r2SCAN+rVV10 run on SrGeTeO6 in P312 finished: V/N = 13.3 Å^3/atom [experimental value: volume = 13.34 Å³/atom (diffraction)]
r2SCAN meta-GGA run on ScPtB4 in Cmmm finished: V/N = 9.8 Å^3/atom